1. chromium(II) fluoride (CrF$_2$) [C2/m, No. 12]: DFT (PBE) calculated electronic band gap 1.37 eV
2. Mg$_8$O$_7$(OH)$_2$ [R-3m, No. 166]: r2SCAN+rVV10 calculated electronic band gap 5.31 eV
3. Cs$_2$NaPdCl$_6$ [I4/mmm, No. 139]: r2SCAN+rVV10 calculated electronic band gap 0.26 eV
4. MgHf$_2$Ga$_2$ [P4/mbm, No. 127]: DFT (PBE) calculated electronic band gap 0.00 eV
5. Fe$_2$SeS [P4mm, No. 99]: r2SCAN+rVV10 calculated electronic band gap 0.60 eV
6. SbAsO$_4$ [P2$_1$/c, No. 14]: HSE06 hybrid DFT calculated electronic band gap 4.51 eV
7. CsBi(SO$_4$)$_2$ [P321, No. 150]: HSE06 hybrid DFT calculated electronic band gap 5.93 eV
8. Ge$_2$TeSe [Pmc2$_1$, No. 26], start: r²SCAN: GW (G0W0@r2SCAN) calculated electronic band gap 1.26 eV
9. tetragonal Mn2NiGa [I-4m2]: r2SCAN+rVV10 calculated electronic band gap 0.00 eV
10. Cs$_2$LiAgCl$_6$ [I4/mmm, No. 139]: HSE06 hybrid DFT calculated electronic band gap 1.28 eV
11. NpCoC$_2$ [P4/nmm, No. 129]: r2SCAN meta-GGA calculated electronic band gap 0.00 eV
12. Pa2Mo2O11 [R-3m]: r2SCAN+D4 calculated electronic band gap 3.46 eV
13. LaBiN$_2$ [C2/c, No. 15]: HSE06 hybrid DFT calculated electronic band gap 1.28 eV
14. Cs$_2$NaHoS$_3$ [C2/m, No. 12]: r2SCAN meta-GGA (remark: 4f levels left out) calculated electronic band gap 2.99 eV
15. Cs3CoBr5 [I4/mcm]: r2SCAN+U+rVV10 calculated electronic band gap 3.09 eV
16. SiPNCl$_6$ [C2/m, No. 12]: r2SCAN+D4 calculated electronic band gap 3.51 eV
17. Au$_3$P$_3$H$_4$ [C2/c, No. 15]: HSE06 hybrid DFT calculated electronic band gap 2.94 eV
18. LiBiTe$_2$ [Fd-3m, No. 227]: HSE06 with spin-orbit coupling calculated electronic band gap 0.87 eV
19. CsInBr$_3$ [Fm-3m, No. 225]: HSE06 hybrid DFT calculated electronic band gap 1.07 eV
20. MnFe5N2 [C2]: r2SCAN meta-GGA calculated electronic band gap 0.00 eV
21. CsIrO4 [Ima2]: r2SCAN+rVV10 calculated electronic band gap 1.09 eV
22. Sillén-type BaBiO$_2$Br [Cmcm, No. 63]: r2SCANh calculated electronic band gap 4.27 eV
23. Zn$_2$SiSe$_4$ [I-42m, No. 121]: HSE06 hybrid DFT calculated electronic band gap 3.04 eV
24. AuCl2 [P-1]: HSE06 hybrid DFT calculated electronic band gap 1.48 eV
25. CuInSnS$_4$ [Imma, No. 74]: r2SCAN+rVV10 calculated electronic band gap 0.71 eV [lab value: CuInSnS4 (alloy, Fd-3m): band gap = 1.58 eV (80 K, photoluminescence)]
26. Ag$_2$MnIn [Fm-3m, No. 225]: r2SCAN meta-GGA calculated electronic band gap 0.00 eV
27. CsDySe3Zn [No. 63]: r2SCAN+rVV10 (remark: 4f levels left out) calculated electronic band gap 2.52 eV
28. La3BiS6 [Pmn21]: HSE06 hybrid DFT calculated electronic band gap 1.79 eV
29. K$_{35}$F$_{39}$ [P-1, No. 2]: HSE06 hybrid DFT calculated electronic band gap 3.10 eV
30. K$_2$BeSiS$_4$ [C2, No. 5]: HSE06 hybrid DFT calculated electronic band gap 4.30 eV
31. AgKO4P [No. 49]: r2SCAN meta-GGA calculated electronic band gap 0.64 eV
32. GdLuO$_3$ [Cm, No. 8]: HSE06 hybrid DFT calculated electronic band gap 5.26 eV